Q: What does WC give for chalcopyrite As₂SnZn (110) (space group I4̄2d) (4.1 Å thin film)?
A: The electron affinity is 4.25 eV.

Task: estimate the DFT-PBE result for the (100) surface of HfZrO4 (space group Pmmn) (5.4 Å film).
Answer: electron affinity 2.10 eV

Q: What does HSE06@PBE give for a two-dimensional structure of γ-InSe (2-layer)?
A: The electron affinity is 4.38 eV.
Experiment gives InSe (layered, R3m) an electron affinity of 4.45 eV (few layers).

Q: What does MS2 give for BiTe₂Tl (112̄0) (space group R3̄m) (9.0 Å thin film)?
A: The electron affinity is 3.89 eV.

Task: estimate the DFT-PBEsol result for the (11-20) surface of InGaSb2 (space group P3m1) (6.7 Å film).
Answer: electron affinity 4.46 eV

Q: What does HSE06@PBE give for wurtzite CSi (101̄0) (10.7 Å layer with hydrogen surface passivation)?
A: The electron affinity is 1.79 eV.

Q: What does DFT-PBE give for a (110) film of TiO2 (about 10 Å thick)?
A: The electron affinity is 6.03 eV.

Task: estimate the hybrid DFT (HSE06) result for AlN₂Sc (112̄0) (space group P3m1) (6.7 Å thin film).
Answer: electron affinity 1.83 eV

Q: What does HSE06@PBE give for a two-dimensional structure of BN (space group P6̄m2) (4-layer) (remark: doubtful)?
A: The electron affinity is 1.00 eV.
Experiment gives BN (cubic, F-43m) an electron affinity of -0.3 eV.

Task: estimate the HSE06@PBE result for the (100) surface of HfGeO4 (space group I-4m2) (5.7 Å film).
Answer: electron affinity 3.43 eV

Q: What does PBE+D3(BJ) give for AlAs₂In₄Sb₃ (010) (space group Cm) (8.9 Å thin film)?
A: The electron affinity is 3.67 eV.

Q: What does DFT-PBEsol give for a (110) slab of orthorhombic tridymite (O₂Si) (space group C222₁) (4.4 Å thin film)?
A: The electron affinity is 2.89 eV.
Experiment gives O2Si (amorphous) an electron affinity of 0.9 eV (300 K, approximate).

Task: estimate the hybrid DFT (HSE06) result for HfO₄Ti (001) (space group P2/c) (5.1 Å thin film).
Answer: electron affinity 2.61 eV

Task: estimate the rev-vdW-DF2 result for GaInS₂ (100) (space group Pmn2₁) (7.5 Å thin film).
Answer: electron affinity 4.55 eV

Task: estimate the MS2 result for cubic GaP (110) (5.8 Å thin film).
Answer: electron affinity 5.07 eV
In experiments on it, the electron affinity is 3.45 eV (single crystal, (110) face, cleaved surface, approximate preliminary value, photoemission).

Task: estimate the RPBE result for the (001) surface of Li2PtF6 (space group P42/mnm) (18.3 Å film).
Answer: electron affinity 4.34 eV

Q: What does PBE+D3(BJ) give for a sheet of α-SnO (space group P4/nmm) (3 layers)?
A: The electron affinity is 3.83 eV.
Measurements on SnO (P4/nmm) find an electron affinity of 3.8 eV (printed film about 4 nm thick, UPS).

Task: estimate the DFT (r2SCAN) result for a (110) film of ZnCdO2 (about 9 Å thick ({100} on the underlying cubic axes), with Sr for the outermost Cd).
Answer: electron affinity 2.15 eV

Q: What does HSE06@PBE give for the (010) surface of Ga2GeSiO7 (space group Cm) (12.4 Å film)?
A: The electron affinity is 4.44 eV.

Q: What does r²SCAN+D4 give for a film, in (001) orientation, of BaCl₂ (roughly 9 Å in thickness, outermost Cl sites occupied by I)?
A: The electron affinity is 1.94 eV.

Q: What does HSEsol give for InN₄ScY₂ (112̄0) (space group R3̄m) (5.0 Å thin film)?
A: The electron affinity is 2.55 eV.

Q: What does hybrid DFT (HSE06) give for zinc-blende AsGa (110) (space group F4̄3m) (10.0 Å thin film)?
A: The electron affinity is 3.96 eV.
Measurements on the (110) surface of AsGa (F-43m) find an electron affinity of 4.07 eV (single crystal, (110) face, photoelectric threshold minus gap).

Task: estimate the r²SCAN+rVV10 result for a sheet of GeSb2Se2Te2 (space group R3m) (1 layer) (remark: doubtful).
Answer: electron affinity 5.40 eV

Q: What does DFT-PBE give for C₂Cs₂Pt (112̄0) (space group P3̄m1) (11.2 Å thin film)?
A: The electron affinity is 1.15 eV.

Q: What does PBE+D4 give for the (100) surface of LuInO3 (space group C2/m) (11.7 Å film)?
A: The electron affinity is 4.24 eV.

Task: estimate the PBE+D3 result for AlAsGa₂P₂ (112̄0) (space group P3m1) (5.9 Å thin film).
Answer: electron affinity 4.94 eV

Q: What does hybrid DFT (HSE06) give for a film, in (111) orientation, of H₂Sr (roughly 10 Å in thickness, outermost H sites occupied by Cl)?
A: The electron affinity is 4.00 eV.

Q: What does DFT-PBE give for Cl₄H₂Mg₃ (100) (space group I4/mmm) (14.6 Å thin film)?
A: The electron affinity is 3.37 eV.

Q: What does DFT-PBE give for Al₅As₃P₂ (010) (space group Cm) (5.9 Å thin film)?
A: The electron affinity is 5.06 eV.

Task: estimate the DFT (LDA) result for wurtzite SeZn (101̄0) (6.9 Å thin film).
Answer: electron affinity 4.11 eV
Measurements on SeZn (F-43m) find an electron affinity of 4.09 eV (300 K).

Q: What does HSE06@PBE give for Si-I (001) (4.1 Å layer with hydrogen surface passivation)?
A: The electron affinity is 3.08 eV.

Q: What does DFT (r2SCAN) give for chalcostibite CuS₂Sb (100) (6.0 Å thin film)?
A: The electron affinity is 4.77 eV.
In experiments on CuS2Sb (Pnma), the electron affinity is 3.43 eV (XPS).